Formula; Space group; Case; Theory; Cell volume per atom [Å^3/atom]; measured
VZr2 intermetallic; P6/mmm, #191; -; SOGGA; 18.7; -
CABB double perovskite; -; -; SevenNet-l3i5 (machine-learned potential); 37.8; -
In2GaAsBi2; I-4m2, #119; -; optB86b-vdW; 33.4; -
AuAg2Li3At6; P31m, #157; -; PET-MAD-S 1.6 (machine-learned potential); 37.5; -
TiGeSi2O8; Immm; -; rigid-ion Morse (force field); 9.1; -
Rh2CdHg3 intermetallic; Cmmm, #65; -; SOGGA11; 18.6; -
Ni2In-type dimagnesium stannide; -; -; DFT-LDA; 23.2; Mg2Sn (Fm-3m): volume = 25.73 Å³/atom (diffraction)
GeSSe; P3m1, #156; -; rVV10; 22.1; -
K2Li2ThO4; C2/m; -; r2SCAN meta-GGA; 15.9; -
sodium lanthanum indium telluride Na2LaInTe4; P2/m, #10; -; DFT (PBEsol); 31.8; -
MgZnSe2; P3m1; -3% uniaxial strain along [0001]; WC; 24.7; -
lead(II) telluride; P63/mmc, #194; -; DFT (PBEsol); 34.0; PbTe (Fm-3m): volume = 33.90 Å³/atom (diffraction)
CaRuNiGa2 intermetallic; I-4m2, #119; -; MS-PBEl; 17.6; -
Cs2MgPbS4; I-42m; -; optB86b-vdW; 29.8; -
MgCdS2; I41/amd; -; DFT (PBEsol); 18.7; -
osbornite (titanium mononitride); -; -; GFN1-xTB (tight binding); 9.2; volume = 9.49 Å³/atom (diffraction)